DFT (PBEsol) gives a (100)-oriented surface of orthorhombic Sb₂Te₃ (#71) (4.3-Å-thick slab) a theoretical electronic band gap of 0.00 eV. In experiments on bulk Sb2Te3 (R-3m), the band gap is 0.3 eV (300 K).
DFT (LDA) predicts that monoclinic NbWS₄ (#12) has a theoretical electronic band gap of 0.00 eV.
DFT (r2SCAN) predicts that hexagonal CaMg₉Fe₂ (#191) has a theoretical electronic band gap of 0.00 eV.
r²SCAN+rVV10 gives a (100)-oriented surface of tetragonal Pb₄SnSe₅ (#139) (8.6-Å-thick slab) a theoretical electronic band gap of 0.97 eV.
HSE06@PBE gives the (110) surface of AlSb (F-43m) (6.6 Å film) a theoretical electronic band gap of 0.64 eV. Measurements on bulk AlSb (F-43m) find a band gap of 1.6 eV.
DFT (r2SCAN) predicts that the (10-10) surface of KSnAs (P63mc) (14.2 Å film) has a theoretical electronic band gap of 0.00 eV. Experiment gives bulk KSnAs (P63mc) a band gap of 0.65 eV (powder, diffuse reflectance).
DFT (PBE) gives a (010)-oriented surface of monoclinic ordered Hf₀.₅Zr₀.₅O₂ (#11) (7.1-Å-thick slab) a theoretical electronic band gap of 3.61 eV.
HSE06@PBE gives Ga3P2As (Imm2) a theoretical electronic band gap of 2.13 eV.
hybrid DFT (HSE06) predicts that a (001)-oriented surface of tetragonal Cu₂S (#96) (13.0-Å-thick slab) has a theoretical electronic band gap of 2.08 eV. When Cu2S (P21/c) is measured, the band gap is 1.2 eV (p-type).
DFT (LDA) gives a (001)-oriented surface of orthorhombic CaBi₂ (#63) (11.3-Å-thick slab) a theoretical electronic band gap of 0.00 eV. As measured, bulk CaBi2 (Cmcm) has a band gap of 0 eV (a metal, no gap).
DFT (PBEsol) predicts that a (110)-oriented surface of chalcopyrite MgSiN₂ (8.1-Å-thick slab) has a theoretical electronic band gap of 2.52 eV. Experimentally, bulk MgSiN2 (wurtzite-type superstructure, orthorhombic, Pna21) has a band gap of 5.6 eV (powder, X-ray absorption and emission spectroscopy).
DFT (PBE) predicts that a 2D sheet of trigonal WSSe (#164) (layer count 4) has a theoretical electronic band gap of 0.83 eV. Experiment gives WSSe (P3m1) an optical gap of 1.84 eV (film, 1 layer, photoluminescence band centre).
DFT (PBE) predicts that a (11-20)-oriented surface of rhombohedral FePtSi₄ (#166) (7.6-Å-thick slab) (remark: doubtful) has a theoretical electronic band gap of 0.00 eV.
rev-vdW-DF2 gives rhombohedral TiCrCl₆ (#146) (remark: doubtful: the gap is so narrow that the bands may be crossed or inverted) a theoretical electronic band gap of 0.06 eV.
r²SCAN+rVV10 gives CsKTl2O2 (P-1) a theoretical electronic band gap of 1.60 eV.
PBE0@PBE gives a (11-20)-oriented surface of wurtzite AlAs (4.0-Å-thick slab) a theoretical electronic band gap of 3.43 eV. As measured, bulk AlAs (F-43m) has a band gap of 2.2 eV (298 K).
SCAN predicts that tetragonal CsKSn₄Cl₁₀ (#97) has a theoretical electronic band gap of 3.26 eV.
DFT (r2SCAN) predicts that monoclinic Hf₂TiSiO₈ (#6) has a theoretical electronic band gap of 3.47 eV.
vdW-DF-cx gives a 2D sheet of monoclinic SnGeS₂Se₂ (#6) (layer count 2) a theoretical electronic band gap of 0.19 eV.
rev-vdW-DF2 predicts that monoclinic Sn₂Ge₂S₃Te (#6) has a theoretical electronic band gap of 0.39 eV.
r²SCAN+rVV10 predicts that the (10-10) surface of wurtzite InN (P63mc) (12.3 Å film) has a theoretical electronic band gap of 0.34 eV. In the lab, bulk InN (P63mc) shows a band gap of 0.7 eV (photoluminescence).
AM05 predicts that the (11-20) surface of In3PAs2 (P3m1) (6.5 Å film) has a theoretical electronic band gap of 0.63 eV. When bulk In3PAs2 (alloy, F-43m) is measured, the band gap is 0.7 eV (0 K, transmission edge and photoluminescence).
PBE+D3(BJ) predicts that a (100)-oriented surface of orthorhombic InGaAl₃As₅ (#44) (8.1-Å-thick slab) has a theoretical electronic band gap of 0.92 eV.
GLLB-SC gives ZnGeBr6 (R3) a theoretical electronic band gap of 2.54 eV.